## Sr<sub>3</sub>NBi (space group P6<sub>3</sub>/mmc), S on the N site, on 1 of 6 sublattice sites
SevenNet-0 (machine-learned potential) results
substitution energy: -1.65 eV

## NiPt<sub>4</sub>Co<sub>4</sub> (1 0 0) (space group I4/mmm), 7.9 Å thick film
vdW-DF-C09 results
remark: doubtful: it includes the strain energy of another functional's geometry
surface energy γ: 2.90 J m-2

## AlB3N3P (space group Imm2)
r2SCAN+D3(BJ) results
volume: 14.8 Å3/atom

## Mg2CrFeAl2O8 (space group Imm2)
PET-OMat-S (machine-learned potential) results
remark: not the ground state
volume: 10.3 Å3/atom

## ordered Mg<sub>1.5</sub>Cd<sub>0.5</sub>Sc<sub>3</sub>Ag (space group I4mm)
MACE-MPA-0 (machine-learned potential) results
arithmetic mean of the Voigt and Reuss shear moduli: 30.15 GPa
Hill-averaged Young's modulus: 76.97 GPa
maximum zone-centre vibrational frequency of the computational cell: 244.7 cm-1
excess enthalpy over a mechanical mixture of P4/mmm Mg<sub>2</sub>Sc<sub>3</sub>Ag and P4/mmm Cd<sub>2</sub>Sc<sub>3</sub>Ag: -1.801 meV per atom
Poisson's ratio (Voigt–Reuss–Hill average): 0.277
longitudinal wave velocity of the polycrystalline aggregate: 4.808 km s⁻¹

## Co<sub>7</sub>Ge<sub>3</sub> (space group C2/m)
DFT-PBEsol results
heat of formation: -0.15 eV/atom

## Zr<sub>3</sub>O (space group P-31c)
DFT (r2SCAN) results
volume: 18.0 Å3/atom
observed: Zr3O (R-3c): volume 17.83 Å³/atom (diffraction)

## VNb<sub>3</sub>O<sub>8</sub> (space group C2/m)
DFT-PBEsol results
remark: doubtful: two programs disagree under PBEsol
heat of formation: -2.45 eV/atom